[DFT-r2SCAN] BeCdSi2P4(110) surface in I-4 (remark: from the mean of two faces 0.4 eV apart): ionization potential (semilocal DFT) = 5.66 eV, electron affinity at the semilocal level = 4.04 eV
[r2SCAN+rVV10] chalcopyrite silver aluminum ditelluride(110) surface: ionization potential (semilocal DFT) = 5.38 eV, electron affinity at the semilocal level = 3.67 eV
[r2SCAN+rVV10] zinc-blende beryllium telluride(110) surface, atoms: as cut, against: water: ionization potential (semilocal DFT) = 5.05 eV, electron affinity at the semilocal level = 2.76 eV
[r2SCAN+rVV10] tin tungsten oxide Sn3WO6 in C2/c, (010) facet (remark: the crystal distorts in a learned potential): ionization potential (semilocal DFT) = 4.72 eV, electron affinity at the semilocal level = 3.39 eV
[r2SCAN+rVV10] potassium cadmium tin oxide K2CdSnO4 in Pmn21, (010) facet: ionization potential (semilocal DFT) = 4.23 eV, electron affinity at the semilocal level = 2.15 eV
[r2SCAN+rVV10] Cs2Zr(BO3)2 in R-3m, (11-20) surface: ionization potential (semilocal DFT) = 5.45 eV, electron affinity at the semilocal level = 1.46 eV
[r2SCAN+rVV10] strontium bismuth telluride Sr2Bi2Te5 in P-3m1, (0001) facet, against: Si: ionization potential (semilocal DFT) = 5.27 eV, electron affinity at the semilocal level = 4.47 eV
[r2SCAN+rVV10] BiOS in Cmce, (100) surface: ionization potential (semilocal DFT) = 4.95 eV, electron affinity at the semilocal level = 4.32 eV
[DFT-r2SCAN] cubic perovskite lead hafnium oxide(100) surface: ionization potential (semilocal DFT) = 5.52 eV, electron affinity at the semilocal level = 2.60 eV
[r2SCAN+rVV10] zinc-blende CdS in F-43m, (110) surface: ionization potential (semilocal DFT) = 6.26 eV, electron affinity at the semilocal level = 4.70 eV; vs experiment: CdS (P63mc): electron affinity 4.8 eV (single crystal, photoemission); CdS (phase not stated): ionisation energy 6.7 eV (single crystal, (110) face, 1x1 surface)
[r2SCAN+rVV10] calcium ferrite-type CaAl2O4 in Pnma, (001) surface (remark: about 2.4 eV less on a face of like energy): ionization potential (semilocal DFT) = 6.91 eV, electron affinity at the semilocal level = 1.46 eV
[r2SCAN+rVV10] silver bismuth niobium oxide AgBi5Nb4O18 in Cm, (151) facet (remark: from the mean of two unlike faces): ionization potential (semilocal DFT) = 6.33 eV, electron affinity at the semilocal level = 3.94 eV
[DFT-r2SCAN] BeAl2SiN4 in Pc, (010) surface: ionization potential (semilocal DFT) = 6.22 eV, electron affinity at the semilocal level = 0.47 eV
[r2SCAN+rVV10] PbUO4 (lead uranate) in Pbcm, (010) facet, against: TiO2: ionization potential (semilocal DFT) = 5.42 eV, electron affinity at the semilocal level = 3.80 eV
[r2SCAN+rVV10] InSbO4 (indium antimonate) in Cmmm, (010) facet: ionization potential (semilocal DFT) = 7.96 eV, electron affinity at the semilocal level = 6.30 eV
[r2SCAN+rVV10] Li3SbS4 (lithium tetrathioantimonate) in Pmn21, (010) facet, atoms: as cut: ionization potential (semilocal DFT) = 6.01 eV, electron affinity at the semilocal level = 3.39 eV
[r2SCAN+rVV10] YO(OH) in P21/m, (001) surface, atoms: as cut: ionization potential (semilocal DFT) = 7.93 eV, electron affinity at the semilocal level = 3.20 eV
[r2SCAN+rVV10] CuIn2PSe2(100) surface in I-4m2: ionization potential (semilocal DFT) = 4.84 eV, electron affinity at the semilocal level = 4.60 eV
[DFT-r2SCAN] scandium molybdenum oxide Sc2MoO6 in P321, (10-10) facet (remark: a learned potential puts a cut that couldn't be used 0.10 J/m² lower): ionization potential (semilocal DFT) = 8.39 eV, electron affinity at the semilocal level = 5.71 eV
[r2SCAN+rVV10] cesium magnesium phosphide CsMg4P3 in P4/mmm, (100) facet, against: water: ionization potential (semilocal DFT) = 5.13 eV, electron affinity at the semilocal level = 3.44 eV
[r2SCAN+rVV10] AgAl3As2Se2(114) surface in P-4m2: ionization potential (semilocal DFT) = 5.47 eV, electron affinity at the semilocal level = 3.75 eV
[r2SCAN+rVV10] bismuth titanium oxide Bi2TiO5 in Cmc21, (110) facet (remark: about 0.4 eV less on a face of like energy): ionization potential (semilocal DFT) = 5.71 eV, electron affinity at the semilocal level = 2.56 eV
[r2SCAN+rVV10] orthorhombic calcium titanium trioxide(101) surface in Pnma (remark: from the mean of two faces 2.6 eV apart): ionization potential (semilocal DFT) = 5.77 eV, electron affinity at the semilocal level = 2.93 eV
[r2SCAN+rVV10] chalcopyrite CGSe(110) surface: ionization potential (semilocal DFT) = 5.09 eV, electron affinity at the semilocal level = 4.36 eV; vs experiment: CuGaSe2 (I-42d): electron affinity 4 eV